Sr3Hf2SnO9 (space group P4/mmm); r²SCAN; density 7.124 g/cm³; mean distance to the nearest neighbour 2.210 Å; lattice constant a 4.099 Å; lattice constant c 12.24 Å; mean distance from the Hf site to its 6 nearest neighbours 2.049 Å
InGa2N2Sb (space group Imm2); GGA-PBEsol; density 6.612 g/cm³; mean distance to the nearest neighbour 2.149 Å; lattice constant a 3.200 Å; lattice constant b 12.11 Å; lattice constant c 5.236 Å; mean distance from the N site to its 4 nearest neighbours 2.051 Å
GaIn2N3 (space group P3m1, No. 156); GGA-PBE; density 6.449 g/cm³; mean distance to the nearest neighbour 2.070 Å; lattice constant a 3.461 Å; lattice constant c 16.94 Å; mean distance from the In site to its 4 nearest neighbours 2.157 Å
zinc-blende RuN; GGA-PBEsol; density 8.387 g/cm³; mean distance to the nearest neighbour 1.949 Å; lattice constant a 4.500 Å; mean distance from the Ru site to its 4 nearest neighbours 1.949 Å
Ga2MnSi (space group Fm-3m, No. 225); GGA-PBEsol (remark: not the ground state); density 6.062 g/cm³; mean distance to the nearest neighbour 2.705 Å; lattice constant a 6.247 Å; mean distance from the Ga site to its 8 nearest neighbours 2.705 Å
GaAlP2 (space group Pmn21); GGA-PBEsol; density 3.246 g/cm³; mean distance to the nearest neighbour 2.358 Å; lattice constant a 3.847 Å; lattice constant b 6.664 Å; lattice constant c 6.332 Å; mean distance from the P site to its 4 nearest neighbours 2.362 Å
ordered Sn0.5Ge0.5 (space group P6_3/mmc, No. 194); GGA-PBE; density 6.317 g/cm³; mean distance to the nearest neighbour 2.930 Å; lattice constant a 4.102 Å; lattice constant c 6.903 Å; shortest distance from Sn to another atom 2.930 Å
Al2SeS (space group P-6m2); PBE+D3(BJ); density 2.985 g/cm³; mean distance to the nearest neighbour 2.384 Å
MgPbZn4S6 (space group R3m, No. 160); LDA; density 4.513 g/cm³; mean distance to the nearest neighbour 2.351 Å; lattice constant a 3.820 Å; lattice constant c 59.87 Å; mean distance from the Pb site to its 4 nearest neighbours 2.775 Å
ilmenite-type ZnSnO3 (space group R-3); GGA-PBEsol; density 6.730 g/cm³; mean distance to the nearest neighbour 2.033 Å; lattice constant a 5.315 Å; lattice constant c 14.04 Å; mean distance from the Zn site to its 6 nearest neighbours 2.157 Å; vs experimental value: a = 5.284, c = 14.091 Å (powder, X-ray diffraction)
ordered K1.5Na1.5Au3As2 (space group Cm, No. 8); GGA-PBEsol; density 6.934 g/cm³; mean distance to the nearest neighbour 2.781 Å; lattice constant a 13.77 Å; lattice constant b 5.913 Å; lattice constant c 10.14 Å; β of the conventional cell 104.7 °
CdMg2CuO4 (space group Pm, No. 6); GGA-PBEsol; density 4.710 g/cm³; mean distance to the nearest neighbour 1.984 Å; lattice constant a 5.155 Å; lattice constant b 3.339 Å; lattice constant c 5.911 Å; β of the conventional cell 91.05 °
cubic perovskite RbPbBr3; GGA-PBEsol; density 4.414 g/cm³; mean distance to the nearest neighbour 3.168 Å; lattice constant a 5.851 Å; mean distance from the Pb site to its 6 nearest neighbours 2.925 Å
cubic SrF2 (space group Fm-3m, No. 225); GGA-PBE; density 4.137 g/cm³; mean distance to the nearest neighbour 2.539 Å; lattice constant a 5.864 Å; mean distance from the Sr site to its 8 nearest neighbours 2.539 Å; vs experimental value: density = 4.24 g/cm³ (fluorite), a = 5.792 Å (cubic)
SnPb3Se3Te (space group Pm, No. 6); rev-vdW-DF2; density 7.534 g/cm³; mean distance to the nearest neighbour 3.028 Å; lattice constant a 4.447 Å; lattice constant b 4.404 Å; lattice constant c 12.44 Å; β of the conventional cell 90.30 °
PtNi3In4 (space group R3); GGA-PBE; density 10.23 g/cm³; mean distance to the nearest neighbour 2.666 Å; lattice constant a 7.376 Å; lattice constant c 8.579 Å; mean distance from the In site to its 13 nearest neighbours 2.955 Å
GeTiO4 (space group Cmmm, No. 65); GGA-PBEsol; density 5.143 g/cm³; mean distance to the nearest neighbour 1.912 Å; lattice constant a 6.404 Å; lattice constant b 6.429 Å; lattice constant c 2.894 Å; mean distance from the Ti site to its 6 nearest neighbours 1.948 Å
InBi (space group Pmmn, No. 59); GGA-PBEsol; density 9.283 g/cm³; mean distance to the nearest neighbour 3.110 Å; lattice constant a 5.671 Å; lattice constant b 6.220 Å; lattice constant c 3.284 Å; shortest distance from Bi to another atom 3.110 Å
cubic Si3N4, -0.8% equibiaxial strain in (001); GGA-PBEsol; density 4.061 g/cm³; mean distance to the nearest neighbour 1.797 Å; shortest distance from N to its first shell of neighbours 1.769 Å; longest distance from N to its first shell of neighbours 1.885 Å; strain normal to the (001) plane 0.573 %; vs experimental value: unstrained Si3N4 (cubic spinel, Fd-3m): density = 4 g/cm³ (X-ray density, X-ray diffraction)
MgGaP2C2 (space group Pmm2, No. 25); GGA-PBEsol; density 2.925 g/cm³; mean distance to the nearest neighbour 1.915 Å; lattice constant a 2.580 Å; lattice constant b 4.409 Å; lattice constant c 8.982 Å; mean distance from the Ga site to its 6 nearest neighbours 2.584 Å
Hf2ZrGeO8 (space group Pmm2); LDA; density 8.600 g/cm³; mean distance to the nearest neighbour 1.995 Å; lattice constant a 3.476 Å; lattice constant b 3.484 Å; lattice constant c 10.35 Å; mean distance from the Ge site to its 4 nearest neighbours 1.953 Å
Fe3Se4 (space group C2/m), spins alternating (010) planes; GGA-PBEsol; density 7.664 g/cm³; mean distance to the nearest neighbour 2.346 Å; vs experimental value: Fe3Se4 (monoclinic, pseudo NiAs type, C2/m): density = 6.52 g/cm³ (powder, 293 K, X-ray density from cell, neutron diffraction)
TiVO4 (space group I-4m2, No. 119), initial space group Imm2; GGA-PBEsol; density 4.128 g/cm³; mean distance to the nearest neighbour 1.908 Å; lattice constant a 3.740 Å; lattice constant c 9.361 Å; shortest distance from V to another atom 1.900 Å
L12 MnZn3 (space group Pm-3m); GGA-PBE (remark: not the ground state); density 7.466 g/cm³; mean distance to the nearest neighbour 2.703 Å; lattice constant a 3.822 Å; mean distance from the Zn site to its 12 nearest neighbours 2.703 Å; vs experimental value: a = 3.86 Å (diffraction)
Zr4HgGeC2 (space group P-6m2, No. 187); GGA-PBE; density 7.917 g/cm³; mean distance to the nearest neighbour 2.482 Å; lattice constant a 3.342 Å; lattice constant c 14.36 Å; mean distance from the Hg site to its 12 nearest neighbours 3.244 Å
SrPbZr2O6 (space group Pmm2, No. 25); LDA; density 6.807 g/cm³; lattice constant a 4.078 Å; lattice constant b 8.196 Å; lattice constant c 4.184 Å; mean distance from the Sr site to its 12 nearest neighbours 2.894 Å
AlB2-type TiB2 (space group P6/mmm); GGA-PBEsol; density 4.584 g/cm³; mean distance to the nearest neighbour 1.949 Å; lattice constant a 3.019 Å; lattice constant c 3.190 Å; mean distance from the Ti site to its 12 nearest neighbours 2.362 Å; vs experimental value: density = 4.52 g/cm³ (AlB2 type, X-ray density), a = 3.028 Å (hexagonal)
fluorite-type SnO2; r²SCAN; density 7.648 g/cm³; mean distance to the nearest neighbour 2.199 Å; lattice constant a 5.077 Å; mean distance from the Sn site to its 8 nearest neighbours 2.199 Å; vs experimental value: SnO2 (tetragonal, P42/mnm): density = 6950 kg/m³, or 6.95 g/cm³ (293 K)
Nb2ZrMoO8 (space group Pmm2, No. 25); GGA-PBEsol; density 6.763 g/cm³; mean distance to the nearest neighbour 2.088 Å; lattice constant a 3.510 Å; lattice constant b 3.529 Å; lattice constant c 9.932 Å; mean distance from the Mo site to its 4 nearest neighbours 2.092 Å
ZrGe3O8 (space group Cm, No. 8); GGA-PBE; density 4.956 g/cm³; mean distance to the nearest neighbour 1.852 Å; lattice constant a 12.21 Å; lattice constant b 3.792 Å; lattice constant c 6.579 Å; β of the conventional cell 105.9 °
vacancy-ordered double perovskite Rb2MoCl6; GGA-PBE; density 2.943 g/cm³; mean distance to the nearest neighbour 2.672 Å; lattice constant a 10.27 Å; mean distance from the Mo site to its 6 nearest neighbours 2.397 Å; vs experimental value: a = 9.99 Å (K2PtCl6 type, X-ray powder diffraction)
Ni2Ge (space group P63/mmc); GGA-PBE; density 8.799 g/cm³; mean distance to the nearest neighbour 2.401 Å; lattice constant a 4.030 Å; lattice constant c 5.099 Å; mean distance from the Ni site to its first shell of neighbours 2.583 Å; vs experimental value: a = 3.934, c = 5.056 Å (B8_1)